A15 Nb3Ge in Pm-3n
functional: r2SCAN
mean atomic volume: 17 Å³/atom
measured: volume = 17.25 Å³/atom (diffraction)